Calculated properties

Calculations on Ga3PSb2 in No. 44 with PET-OMAD-S (machine-learned potential) yield a G_Hill of 32.18 GPa, a modulus of elasticity (Hill average) of 81.11 GPa, a Poisson's ratio (Hill) of 0.260, a HV (empirical estimate) of 4.859 GPa, a longitudinal wave speed cL in a polycrystal of 4.334 km/s and a polycrystalline transverse sound velocity of 2.467 km/s.
Calculations on Al2GaScN4 in No. 82 with DFT (PBEsol) yield a lowest Γ-point phonon frequency excluding acoustic modes (imaginary reported as negative) of 226.7 cm^-1, an orientationally averaged electronic relative permittivity εr,∞ of 5.705, a directionally averaged lattice thermal conductivity κL at 300 K of 46.93 W/m·K, a κL perpendicular to c at 300 K of 48.43 W/m·K, a c-axis lattice thermal conductivity at 300 K of 43.92 W/m·K and an isotropic average of the lattice thermal conductivity tensor at 300 K in the absence of isotopic disorder of 47.97 W/m·K.
Calculations on A15 Zr3Au in Pm-3n with DFT (PBEsol) yield a bulk modulus K of 130 GPa.
With DFT (PBEsol), we obtain for Cu2TaZr in No. 187 a mean atomic volume of 15.8 Å³ per atom.
With DFT (PBEsol), we obtain for 2H-CuScO2 a G_Hill of 46.22 GPa, a modulus of elasticity (Hill average) of 125.7 GPa, an elastic tensor component C11 of 218.0 GPa, an elastic tensor component C12 of 72.41 GPa and an elastic tensor component C13 of 109.1 GPa.
With SevenNet-l3i5 (machine-learned potential), we obtain for CuNa2O2 in No. 139 a G_Hill of 22.65 GPa, a modulus of elasticity (Hill average) of 57.79 GPa, an elastic tensor component C11 of 61.77 GPa, an elastic tensor component C12 of 24.73 GPa, an elastic tensor component C13 of 23.24 GPa and an elastic tensor component C33 of 144.5 GPa.
Calculations on fluorite-type purple plague with DFT (PBEsol) yield a λ of 0.331 and a mean free path of electrons at 300 K of 18.60 nm.
Calculations on B3PN2 in No. 44 with GFN1-xTB (tight binding) yield a mean atomic volume of 7.8 Å³ per atom.
With DFT (PBEsol), we obtain for rock-salt MgSe in Fm-3m (at 6 GPa) a mean atomic volume of 18.7 Å³ per atom.
Calculations on zinc-blende boron phosphide (+2.4% uniaxial strain along [001]) with DFT (r2SCAN) yield a mean atomic volume of 11.8 Å³ per atom. In experiments on unstrained BP (F-43m), the volume is 11.77 Å³/atom (diffraction).
Calculations on half-Heusler CoZrSb with hybrid DFT (HSE06) yield a calculated lowest direct bandgap of 2.549 eV.
With DFT (PBE), we obtain for rock-salt lithium bromide in No. 225 (at 10 GPa) (remark: without LO-TO splitting) a highest phonon wavenumber at q = 0 (without LO–TO splitting) of 287 cm^-1. In experiments on LiBr (Fm-3m), the highest zone-centre phonon is 171 cm⁻¹ (film, 295 K, far-infrared transmission minimum).
With DFT (r2SCAN), we obtain for CsCl-type MoTa a density of states within about 0.2 eV of the Fermi energy of 0.607 states/eV per atom, an avg. Fermi velocity vF of 7.717 10⁵ m/s, an intraband plasma frequency ωp (isotropic average) of 8.040 eV and a (ρλ)_avg over directions of 6.924 10⁻¹⁶ Ω m².
Calculations on AlPd2Sc in No. 225 (on the lattice of ScPd2Sn) with DFT (PBEsol) yield an average distance from each atom to its closest neighbor of 2.813 angstrom and a ⟨d⟩ from the Al site to its 8 NNs of 2.813 angstrom.
Calculations on NaCl-type calcium telluride with DFT (PBE) yield a bulk modulus K of 37 GPa. In experiments on it, the bulk modulus is 42 GPa (powder).
With HSE06@PBE, we obtain for AlYN2 in No. 156 a calculated lowest direct bandgap of 3.593 eV.
With r2SCAN+D3(BJ)-ATM, we obtain for D022 vanadium trialuminide in No. 139 (+4.5% uniaxial strain along [110]) an avg. Fermi velocity vF of 2.183 10⁵ m/s, an E(ε) − E(0) of 25.47 meV/atom and an applied uniaxial stress (σ > 0 for tension) of 11.95 GPa.
With DFT (PBE), we obtain for Cs3KCl4 in Pm-3m (remark: doubtful) a directionally averaged hole effective mass (harmonic mean) of 1.661 m_0.
With GW (G0W0@LDA), we obtain for K2S (potassium sulfide) in No. 225 (+2% uniaxial strain along [111]) a calculated band-gap energy of 4.09 eV.
Calculations on InP (indium phosphide) (+2% uniaxial strain along [111], other dimensions held) with DFT (PBE) yield a calculated band-gap energy of 0.51 eV. Experiment gives unstrained InP (sphalerite, F-43m) a band gap of 1.35 eV (at Γ).
With PBE+D3(BJ), we obtain for cubic BAs in F-43m (-1.5% biaxial strain in the (001) plane) a calculated lowest direct bandgap of 3.252 eV. In experiments on unstrained BAs (F-43m), the smallest direct gap is 4.12 eV (298 K, ellipsometry).
Calculations on cubic zinc indium sulfide in No. 227 with DFT (PBEsol) yield a mean atomic volume of 21.2 Å³ per atom. In the lab, it shows a volume of 21.21 Å³/atom (diffraction).
Calculations on Cd2SSe in No. 115 (+2% uniaxial strain along [001], other dimensions held) with AM05 yield a calculated lowest direct bandgap of 0.662 eV.
Calculations on InBN2 in No. 115 with HSE06@PBE yield a calculated band-gap energy of 1.96 eV.
Calculations on hexagonal niobium diboride (-1% uniaxial strain along [0001]) with DFT (r2SCAN) yield an electron-phonon resistivity at 300 K of 9.3 μΩ·cm. As measured, unstrained NbB2 (P6/mmm) has a resistivity of 12 μΩ cm (295 K, handbook value).
With DFT (PBEsol), we obtain for rock-salt ScS in Fm-3m (+1.5% uniaxial strain along [110]) a density of states within about 0.2 eV of the Fermi energy of 0.507 states/eV per atom, an avg. Fermi velocity vF of 7.441 10⁵ m/s, an intraband plasma frequency ωp (isotropic average) of 6.710 eV, a (ρλ)_avg over directions of 8.616 10⁻¹⁶ Ω m², an E(ε) − E(0) of 1.521 meV/atom and an applied uniaxial stress (σ > 0 for tension) of 1.815 GPa.
With DFT (PBEsol), we obtain for AlCu in Pmmn a mass per unit volume of 5.702 g/cc, an average distance from each atom to its closest neighbor of 2.491 angstrom, a unit-cell parameter a of 2.857 angstrom, a b-axis lattice constant of 3.608 angstrom, a length of lattice vector c of 5.116 angstrom and a ⟨d⟩ from the Al site to its 12 NNs of 2.672 angstrom. Measurements on AlCu (body-centered orthorhombic) find a density of 5.13 g/cm³.
Calculations on PdAuSnSb in P3m1 with DFT (PBEsol) yield a (ρλ)_avg over directions of 11.54 10⁻¹⁶ Ω m², a ρλ figure of merit for basal-plane transport of 10.22 10⁻¹⁶ Ω m², a ρλ along the c-axis of 15.53 10⁻¹⁶ Ω m², a Poisson's ratio (Hill) of 0.370, a longitudinal wave speed cL in a polycrystal of 3.714 km/s and a polycrystalline transverse sound velocity of 1.685 km/s.
With PET-OMAD-S (machine-learned potential), we obtain for Ti2Fe in I4/mcm a bulk modulus K of 138 GPa.
With DFT (PBEsol), we obtain for CuAgGe2 in No. 164 (remark: without LO-TO splitting) a highest phonon wavenumber at q = 0 (without LO–TO splitting) of 220 cm^-1.
With HSE06@PBE, we obtain for ZnMgSe2 in No. 156 a calculated lowest direct bandgap of 2.642 eV.
With DFT (PBE), we obtain for scheelite-type strontium tungstate a mean atomic volume of 15.1 Å³ per atom.